DFT results

Task: estimate the HSE06 hybrid DFT result for L12 CoPt$_{3}$ (ε$_{biax}$ = +3% in the (001) plane, all other strains zero).
Answer: DOS near E$_{F}$ (about ±0.2 eV) 0.519 states/eV per atom, spin polarization ratio near the Fermi energy -12.53 %, max. atomic spin moment m$_{s}$ 2.550 μB, E$_{strain}$ 34.37 meV/atom and average of the two in-plane principal stresses (tension taken as positive) 11.72 GPa
In the lab, unstrained CoPt3 (Cu3Au type, Pm-3m) shows an ordered moment of 1.64 μB (for Co, atomically ordered).

Q: What does HISS give for Rb$_{2}$CrBr$_{4}$ (space group I4/mmm) (remark: without LO-TO splitting)?
A: The highest-frequency Γ mode without LO–TO splitting is 232 cm-1.

Task: estimate the HSE06 hybrid DFT result for TaZrN$_{2}$ (space group P-62m).
Answer: DOS near E$_{F}$ (about ±0.4 eV) 0.427 states/eV per atom

Task: estimate the MACE-MPA-0 (machine-learned potential) result for CuAg$_{2}$O (space group C2/m).
Answer: Hill-averaged shear modulus G$_{H}$ 26.95 GPa, aggregate Young's modulus Y (VRH) 73.78 GPa, highest zone-center phonon frequency of the computed cell 392.0 cm-1, mixing energy relative to Ag$_{3}$O and Cu$_{3}$O in the P-31m structure 4.937 meV/atom, Poisson's ratio (Hill) 0.369 and longitudinal sound speed in the polycrystalline material 3.868 km/s

Task: estimate the DFT (PBEsol) result for VPtAl2 (space group P4/mmm).
Answer: E$_{form}$ -0.6 eV atom⁻¹

Q: What does MACE-MPA-0 (machine-learned potential) give for BaAgAu2Zn (space group I-4m2)?
A: The elastic stiffness constant C$_{44}$ is 14.45 GPa, the Poisson's ratio (Hill) is 0.388, the longitudinal sound speed in the polycrystalline material is 2.698 km/s, the polycrystalline transverse sound velocity is 1.154 km/s and the Debye temperature from elastic constants is 133.6 K.

Task: estimate the DFT (PBEsol) result for KLiO (space group P4/nmm).
Answer: Poisson's ratio (Hill) 0.218, longitudinal sound speed in the polycrystalline material 5.140 km/s, polycrystalline transverse sound velocity 3.086 km/s and Debye temperature from elastic constants 432.7 K

Task: estimate the r2SCAN meta-GGA result for Ti$_{8}$Fe$_{3}$Ni (space group P422) (same cell size and shape as Zr$_{8}$Fe$_{3}$Ni).
Answer: DOS near E$_{F}$ (about ±0.4 eV) 1.298 states/eV per atom

Task: estimate the HSE06 hybrid DFT result for CaLaInSn (space group F-43m) (remark: without LO-TO splitting).
Answer: highest-frequency Γ mode without LO–TO splitting 160 cm-1

Q: What does PET-OMat-S (machine-learned potential) give for HgP$_{2}$ (space group Pna2$_{1}$)?
A: The E$_{form}$ is 0.1 eV atom⁻¹.

Task: estimate the DFT (PBEsol) result for Ba$_{6}$NaCd$_{2}$In$_{3}$ (space group Immm) (+1% (010) biaxial strain).
Answer: lowest zone-centre optic mode frequency (negative when imaginary) 21.87 cm-1

Task: estimate the PET-OMat-S (machine-learned potential) result for MgAu$_{2}$S$_{4}$ (space group I4$_{1}$/a).
Answer: E$_{form}$ -0.4 eV atom⁻¹

Task: estimate the HSE06 hybrid DFT result for Sr2CuInO3Se (space group P4/nmm).
Answer: lowest zone-centre optic mode frequency (negative when imaginary) -62.46 cm-1

Q: What does rVV10 give for molybdenum dinitride (space group P-6m2) (-1% (0001) biaxial strain)?
A: The E$_{strain}$ is 3.883 meV/atom and the average of the two in-plane principal stresses (tension taken as positive) is -6.203 GPa.

Task: estimate the HSEsol result for MoSi (space group Pm-3m) (remark: without LO-TO splitting).
Answer: highest-frequency Γ mode without LO–TO splitting 292 cm-1

Task: estimate the EAM (force field) result for Fe$_{3}$Ni$_{2}$ (space group C2/m).
Answer: mean atomic volume 12 Å^3/atom

Q: What does GW (G0W0@PBEsol) give for In4Bi3SbS4 (space group P1)?
A: The calculated E$_{g}$ is 1.2 eV.

Task: estimate the DFT (PBEsol) result for La$_{3}$Ge (space group I4/mmm).
Answer: DOS near E$_{F}$ (about ±0.2 eV) 1.180 states/eV per atom, average Fermi velocity 4.193 10⁵ m/s, Hill-averaged shear modulus G$_{H}$ 14.73 GPa, aggregate Young's modulus Y (VRH) 40.12 GPa, elastic stiffness constant C$_{11}$ 67.16 GPa and elastic stiffness constant C$_{12}$ 65.23 GPa

Q: What does DFT (PBEsol) give for Ba$_{3}$MgO$_{4}$ (space group Pm-3m)?
A: The bulk elastic modulus is 84 GPa.

Q: What does rVV10 give for Sn$_{2}$PtSe$_{6}$ (space group P-31m) (+1.5% (0001) biaxial strain)?
A: The E$_{strain}$ is 3.701 meV/atom and the average of the two in-plane principal stresses (tension taken as positive) is 1.523 GPa.

Task: estimate the r2SCAN meta-GGA result for 8H-zinc monosulfide (remark: without LO-TO splitting).
Answer: highest-frequency Γ mode without LO–TO splitting 342 cm-1
As measured, ZnS (F-43m) has a highest zone-centre phonon of 277 cm⁻¹ (Raman scattering at room temperature).

Q: What does DFT-LDA give for CsVOBrCl3 (space group P1) (+2% biaxial strain in the (100) plane, other dimensions held)?
A: The E$_{strain}$ is 2.468 meV/atom and the average of the two in-plane principal stresses (tension taken as positive) is 0.733 GPa.

Q: What does DFT (PBEsol) give for CdPtSn (space group F-43m)?
A: The Debye temperature from elastic constants is 185.3 K.

Task: estimate the r2SCAN meta-GGA result for Co$_{3}$CdN (space group Pm-3m).
Answer: DOS near E$_{F}$ (about ±0.2 eV) 0.557 states/eV per atom, spin polarization ratio near the Fermi energy -53.75 % and max. atomic spin moment m$_{s}$ 1.302 μB

Task: estimate the r2SCAN meta-GGA result for Ba$_{2}$Cu$_{2}$Cd$_{2}$S$_{5}$ (space group C2/m) (+2% uniaxial strain parallel to [001]).
Answer: lattice parameter a 14.71 Å, unit-cell parameter b 4.092 Å, length of lattice vector c 9.390 Å, calculated density 5.077 g/cm3, mean nearest-neighbour distance 2.529 Å and shortest center-to-vertex distance in the Cu coordination polyhedron 2.286 Å

Q: What does rMS-RPBEl give for AuAs (space group P-3m1)?
A: The mean atomic volume is 21 Å^3/atom.

Task: estimate the SevenNet-l3i5 (machine-learned potential) result for Ir$_{4}$Ga$_{3}$Ge (space group P4/mmm).
Answer: mean atomic volume 15 Å^3/atom

Q: What does r2SCAN meta-GGA give for V$_{2}$Nb$_{2}$CN$_{3}$ (space group Pmm2)?
A: The mean atomic volume is 10 Å^3/atom.

Q: What does DFT (PBEsol) give for MgAg$_{2}$SiSe$_{4}$ (space group I-4) (remark: without LO-TO splitting)?
A: The highest-frequency Γ mode without LO–TO splitting is 389 cm-1.

Q: What does r2SCAN meta-GGA give for SnSi9 (space group I-4) (remark: doubtful)?
A: The CBM effective mass is 0.26 m0.

Task: estimate the LAK result for Ti$_{3}$TaIn$_{2}$ (space group P4/mmm).
Answer: DOS near E$_{F}$ (about ±0.2 eV) 0.603 states/eV per atom

Q: What does MN15-L give for W$_{3}$VSi$_{4}$ (space group Pmmm)?
A: The calculated E$_{g}$ is 0.0 eV.